Task: estimate the HSE06 result for substitutional Ni on the Pt site (Ni_Pt) (4-fold site) in Pt3TaCa2Si4 (C222, no. 21) (1 in 9).
Answer: substitution energy 1.5 eV

Q: What does SOGGA give for a thin film exposing the (100) face of rhodium monoarsenide (RhAs) (about 11 Å thick)?
A: The work function Φ is 4.9 eV.

Task: estimate the r2SCAN+rVV10 result for NiRu4 (Immm, no. 71).
Answer: volume 13 A^3/atom

Task: estimate the GW (G₀W₀@PBEsol) result for substitutional Si on the C site (Si_C) in MgSrC2O6 (R-3, no. 148) (1 in 8).
Answer: calculated widest DOS gap near the Fermi level EF 7.278 eV and calculated HOMO-LUMO energy gap ΔEHL 7.278 eV

Task: estimate the r2SCAN-L result for a neutral Ca vacancy in Ca2Cu7Al3 (P2/m) (24-atom cell, from the pure elements) (remark: doubtful: it includes the strain energy of another functional's geometry).
Answer: E_form 2.8 eV

Q: What does r²SCAN give for a thin film exposing the (100) face of Zn4Pt2Ba (about 8 Å thick (on the ordered crystal's own axes), with Cd for the outermost Zn)?
A: The calculated electronic band gap is 0.0 eV.

Task: estimate the PET-MAD-S 1.6 (machine-learned potential) result for a neutral Ga vacancy (V_Ga) in GaCuSrSi2 (I-4m2, no. 119) (25-atom cell, from the pure elements).
Answer: E_form 0.4 eV

Task: estimate the PBEsol+D3 result for InMg2NaSe4 (I-42m, no. 121).
Answer: hole conductivity effective mass (directional harmonic mean) 0.573 m_0

Q: What does HSE06 give for the (100) face of MgK2H4 (I4/mmm, no. 139) (10.0 Å film)?
A: The electron affinity χ is 0.8 eV.

Q: What does r²SCAN give for the (010) face of SiGe (Pnnm, no. 58) (11.8 Å film, hydrogen-capped)?
A: The calculated electronic band gap is 1.2 eV.
In the lab, Si0.5Ge0.5 (alloy, amorphous) shows an optical gap of 1.45 eV (film, hydrogenated a-Si,Ge:H, about 50 at.% Ge, glow discharge, Tauc plot).

Task: estimate the r²SCAN result for MoTa2ZrSiGe (C2, no. 5).
Answer: volume 17 A^3/atom

Q: What does LDA give for the (110) face of AlIrRuZr (F-43m, no. 216) (6.6 Å film)?
A: The work function Φ is 4.6 eV.

Task: estimate the PET-OMat-S (machine-learned potential) result for Ti8Mo4Ni3Rh (Pm-3m).
Answer: VRH shear modulus G 70.41 GPa, modulus of elasticity (Hill average) 185.6 GPa, highest Γ-point phonon frequency of the simulation cell 323.4 1/cm, mixing enthalpy with respect to Fm-3m Ti2MoNi and Fm-3m Ti2MoRh 2.784 meV/atom, VRH Poisson's ratio 0.318 and longitudinal wave speed cL in a polycrystal 5.981 km s⁻¹

Task: estimate the LDA result for lead monosulfide (PbS) (P6_3/mmc, no. 194).
Answer: E_form -0.6 eV/atom
In the lab, PbS (Fm-3m) shows a formation enthalpy of -100.4 kJ/mol, or -0.5203 eV/atom (298 K).

Q: What does HSE06 give for dimagnesium tricarbide (Mg2C3) (C2/m, no. 12)?
A: The calculated widest DOS gap near the Fermi level EF is 2.332 eV and the calculated HOMO-LUMO energy gap ΔEHL is 2.332 eV.

Task: estimate the BEEF-vdW result for ZnHg2Cd2Te5 (I-4m2, no. 119) (remark: doubtful: it includes the strain energy of another functional's geometry).
Answer: E_form -0.3 eV/atom

Task: estimate the HSE06 result for the (110) face of ZrNH (F-43m, no. 216) (7.0 Å film).
Answer: VBM depth below vacuum 4.8 eV

Q: What does HSE06 give for Pd3CrTi4 (P4/mmm, no. 123)?
A: The electronic density of states near the Fermi level (within about 0.2 eV) is 0.897 states/eV per atom.

Q: What does MACE-MPA-0 (machine-learned potential) give for PdRhSc2 (P4/mmm, no. 123) (remark: without LO-TO splitting)?
A: The highest Γ-point phonon frequency is 243 1/cm.

Task: estimate the MACE-MPA-0 (machine-learned potential) result for a neutral Zn-on-Cu antisite in BaCuZnAl (R3m) (32-atom cell, from the pure elements).
Answer: E_form 0.1 eV

Task: estimate the r²SCAN result for neutral antisite C on the N sublattice (C_N) (site 1 of 2) in Zr8Ge2C3N3 (P-3m1, no. 164) (48-atom cell).
Answer: electronic density of states near the Fermi level (within about 0.4 eV) 0.280 states/eV per atom

Task: estimate the PBEsol result for trimanganese dinitride (Mn3N2) (P4/mmm, no. 123).
Answer: electronic density of states near the Fermi level (within about 0.4 eV) 0.641 states/eV per atom and highest spin magnetic moment among all atomic sites 2.442 Bohr magnetons
In experiments on Mn3N2 (I4/mmm), the ordered moment is 3.4 μB (for Mn, 11 K, neutron powder diffraction).

Q: What does WC give for a neutral Ag vacancy (V_Ag) in Zn3AgBa4 (Pmm2, no. 25) (32-atom cell, from the pure elements) (remark: doubtful: it includes the strain energy of another functional's geometry)?
A: The E_form is 1.5 eV.

Task: estimate the PBEsol result for SnGa3Pt4Ba2 (P-4m2, no. 115).
Answer: electronic density of states near the Fermi level (within about 0.4 eV) 0.494 states/eV per atom